Simulation summary

PBE run on AlGaN2 (space group P3m1, No. 156) finished: calculated bandgap energy = 2.70 eV
SCAN run on gallium(III) nitride, -3% (0001) biaxial strain finished: calculated bandgap energy = 2.30 eV; vs experiment: unstrained GaN (hexagonal, P63mc): band gap 3.4 eV
GW (G0W0 from PBE) run on B1 barium sulphide, (111) plane strained biaxially by +1.5%, remaining dimensions unchanged finished: calculated bandgap energy = 3.49 eV; vs experiment: unstrained BaS (rock salt, Fm-3m): band gap 3.8 eV
GW (G0W0 from LDA) run on rock-salt CaO (space group Fm-3m) finished: calculated bandgap energy = 6.17 eV; vs experiment: band gap 7.03 eV
GW (G0W0 from PBEsol) run on rock-salt PbSe (space group Fm-3m) finished: calculated bandgap energy = 0.72 eV; vs experiment: band gap 0.26 eV (rocksalt, direct)
B3LYP run on rock-salt strontium sulphide, under uniaxial strain of +2.4% in the [111] direction, other dimensions fixed finished: calculated bandgap energy = 4.27 eV; vs experiment: unstrained SrS (face-centred cubic, Fm-3m): band gap 4.3 eV
PBE0@PBE run on GaInN2 (space group P-4m2) finished: calculated bandgap energy = 1.94 eV; vs experiment: In0.5Ga0.5N (alloy, wurtzite, P63mc): band gap 1.75 eV (film, 295 K, optical absorption)
GFN1-xTB (tight binding) run on SiGe (space group Pmma), -1.5% biaxial strain in the (001) plane finished: calculated bandgap energy = 0.00 eV; vs experiment: Si0.5Ge0.5 (alloy, amorphous): optical gap 1.43 eV (film, hydrogenated a-Si,Ge:H, about 50 at.% Ge, magnetron sputtered, Tauc plot)
r²SCAN run on TiYGe (space group P4/nmm, No. 129) finished: calculated bandgap energy = 0.00 eV
rev-vdW-DF2 run on LiBGeO4 (space group I-4, No. 82), pressure: 1.5 GPa finished: calculated bandgap energy = 4.64 eV
AM05 run on HfF2 (space group I4/mmm, No. 139) finished: calculated bandgap energy = 0.00 eV
r²SCAN run on ScY2GaN4 (space group R-3m) finished: calculated bandgap energy = 0.98 eV